At the PET-OMAD-S (machine-learned potential) level, VCrB2 (Amm2) shows a volume per atom of 8.5 Å3/atom.
According to rev-vdW-DF2, CoBiS3 (C2/m) has a volume per atom of 21.7 Å3/atom.
At the MACE-MPA-0+D3(BJ) (machine-learned potential) level, ordered Sn$_{0.5}$Ge$_{2}$Si$_{0.5}$N$_{4}$ (Pm) shows a volume per atom of 12.8 Å3/atom.
According to rVV10, ZrSPo (Pnma) has a volume per atom of 28.8 Å3/atom.
At the DFT-PBEsol level, Cu$_{4}$MoNb$_{5}$ (P4/mmm) shows a volume per atom of 14.9 Å3/atom.
According to DFT (r2SCAN), PdK$_{4}$P$_{2}$ (R$\bar{3}$m) has a volume per atom of 33.9 Å3/atom.
At the r2SCAN+D3(BJ) level, RuO$_{4}$ (C2/c) (pressure: 1 GPa) shows a volume per atom of 13.8 Å3/atom.
According to DFT (r2SCAN), Pt$_{3}$Si (C2/m) (-2% (100) biaxial strain) has a volume per atom of 14.7 Å3/atom.
According to vdW-DF2, AuAgLi$_{2}$As$_{4}$ (P1) has a volume per atom of 23.3 Å3/atom.
According to HSE12, Pt$_{5}$Ir (C2/m) (pressure: 16 GPa) has a volume per atom of 14.2 Å3/atom.
At the DFT (r2SCAN) level, Ga$_{2}$AgLiSe$_{4}$ (I$\bar{4}$) shows a volume per atom of 24.1 Å3/atom.
According to DFT-PBEsol, SnPb$_{4}$S$_{2}$Se$_{3}$ (R$\bar{3}$m) has a volume per atom of 26.9 Å3/atom.
According to PET-MAD-S 1.6 (machine-learned potential), LiK$_{2}$Sb (Cmcm) has a volume per atom of 35.7 Å3/atom.
According to DFT (r2SCAN), GaZnLa (P6$_{3}$/mmc) has a volume per atom of 23.5 Å3/atom.
According to DFT (r2SCAN), ordered In$_{0.75}$Al$_{0.25}$P$_{0.5}$Sb$_{0.5}$ (P3m1) has a volume per atom of 28.8 Å3/atom.
At the r2SCAN+D3(BJ) level, S (C2/c) (-0.75% (100) biaxial strain) shows a volume per atom of 25.1 Å3/atom. In the lab, unstrained S (Fddd) shows a volume of 25.76 Å³/atom (298 K, diffraction).
According to DFT-PBEsol, AlYO$_{2}$S (P4mm) (-1.2% (001) biaxial strain) has a volume per atom of 14.2 Å3/atom.
According to r2SCAN+D3(BJ), C$_{10}$H$_{4}$Cl$_{4}$N$_{2}$O$_{2}$ (C2/c) (pressure: 4.5 GPa) has a volume per atom of 11.0 Å3/atom. Experimentally, C10H4Cl4N2O2 (C2/c) at ambient pressure has a volume of 13.57 Å³/atom (173 K, diffraction).
At the rev-vdW-DF2 level, P$_{2}$AsSe$_{2}$ (C2/m) shows a volume per atom of 21.5 Å3/atom.
At the DFT-PBEsol level, Pd$_{7}$Ta$_{6}$ (R$\bar{3}$m) shows a volume per atom of 16.0 Å3/atom.
At the DFT-PBEsol level, OsNb$_{3}$ (P4/mmm) shows a volume per atom of 16.4 Å3/atom. In the lab, OsNb3 (Pm-3n) shows a volume of 16.79 Å³/atom (diffraction).
According to SOGGA, Al$_{11}$Cr$_{4}$ (P$\bar{1}$) (pressure: 8 GPa) (remark: doubtful: the cells may differ in a second way, such as a distortion that only some of them made, so their differences needn't come from the stated change) has a volume per atom of 13.4 Å3/atom.
At the DFT-PBEsol level, ordered Ga$_{0.875}$Al$_{0.125}$N (Cm) shows a volume per atom of 11.2 Å3/atom.
At the DFT-PBEsol level, Mg4In3Ga (P4/mmm) shows a volume per atom of 21.4 Å3/atom.
According to hybrid DFT (HSE06), KTlInF7 (Immm) (Imm2 order with 100% unlike pairs) has a volume per atom of 16.0 Å3/atom.
At the DFT (r2SCAN) level, ZnAg$_{2}$Au$_{3}$ (Cmmm) (-0.5% strain applied along the [100] axis) shows a volume per atom of 16.9 Å3/atom.
According to LC-ωPBE, Al2NP (R3m) (at 2 GPa) has a volume per atom of 14.4 Å3/atom.
According to PET-OMat-S (machine-learned potential), Ru$_{3}$PuC (Pm$\bar{3}$m) has a volume per atom of 14.4 Å3/atom.
According to MACE-MPA-0 (machine-learned potential), In$_{3}$Ag$_{12}$Fe (P4/mmm) has a volume per atom of 18.4 Å3/atom.
According to MACE-MPA-0 (machine-learned potential), Ti6ZnSn (P4/mmm) has a volume per atom of 17.1 Å3/atom.
At the DFT (r2SCAN) level, Ir2PtAl3 (P4/mmm) shows a volume per atom of 13.8 Å3/atom.
According to DFT-PBEsol, Ti$_{5}$TaO$_{12}$ (C2/m) has a volume per atom of 10.6 Å3/atom.